Computed values

orthorhombic Ga₄P₃Sb (#38), +1.5% uniaxial strain parallel to [100]
functional: LAK
volume per atom: 23.4 Å3/atom

monoclinic CoNi₃GeSi₃ (#6), ε_biax = -1% in the (001) plane
functional: DFT (PBEsol)
volume per atom: 11.9 Å3/atom

rhombohedral rubidium hexafluoroarsenate (#148)
functional: DFT (PBEsol)
volume per atom: 15.4 Å3/atom

orthorhombic Nb₆AsP₅ (#44)
functional: DFT (PBEsol)
volume per atom: 15.8 Å3/atom

YSc3Ga2N6 (P3m1)
functional: DFT (PBEsol)
volume per atom: 11.1 Å3/atom

trigonal In₃GaTe₂Se₂ (#156)
functional: PBE+D3(BJ)
volume per atom: 31.0 Å3/atom

B33 HfPt
functional: DFT (PBEsol)
volume per atom: 18.2 Å3/atom
observed: HfPt (Pm-3m): volume = 16.85 Å³/atom (diffraction)

hcp yttrium (#194), +0.75% uniaxial strain parallel to [112̄0]
functional: r2SCAN+rVV10
volume per atom: 33.3 Å3/atom
observed: unstrained Y (P63/mmc): volume = 33.01 Å³/atom (diffraction)

rhombohedral In₄GaSb₅ (#160), -1% uniaxial strain parallel to [112̄0]
functional: DFT (PBE)
volume per atom: 35.1 Å3/atom

Ti3P-type Ta₃Si, +1.6% uniaxial strain parallel to [001]
functional: r2SCAN meta-GGA
volume per atom: 16.9 Å3/atom

trigonal Hg₂Cd₂S₃Se (#156), ε_biax = -1% in the (112̄0) plane
functional: DFT-LDA
volume per atom: 25.2 Å3/atom

tetragonal Hf₃ZrS₈ (#121)
functional: DFT (PBEsol)
volume per atom: 19.9 Å3/atom

rhombohedral ferric oxide (#167)
functional: DFT (PBEsol)
volume per atom: 8.4 Å3/atom
observed: Fe2O3 (C2/c): volume = 10.07 Å³/atom (293 K, diffraction)

CoIr2NiAl4 (I4mm)
functional: SevenNet-l3i5 (machine-learned potential)
remark: doubtful: it relaxed to a cell whose proportions differ from the given one's by over 8%
volume per atom: 13.0 Å3/atom

cubic sodium manganese trifluoride (#221)
functional: r2SCAN meta-GGA
remark: not the ground state
volume per atom: 14.1 Å3/atom
observed: NaMnF3 (Pnma): volume = 12.76 Å³/atom (diffraction)

tetragonal BST50 (#123)
functional: r2SCAN meta-GGA
volume per atom: 12.3 Å3/atom